Calculated properties

At the HSE06@PBE level, a neutral beryllium vacancy (V$_{\mathrm{Be}}$) in KBe$_2$BO$_3$F$_2$ (space group R32, no. 155) (36-atom supercell) (remark: doubtful) shows a theoretical maximum bandgap in the neighbourhood of the Fermi energy of 4.082 eV. Measurements on undoped KBe2BO3F2 (R32) find an optical gap of 9.7 eV (7 K, lowest).
At the PBE level, ordered Sn$_{0.125}$Si$_{0.375}$Ge$_{0.5}$ (space group Amm2, no. 38) shows a DOS within ~0.4 eV of E$_F$ of 0.372 states/eV per atom.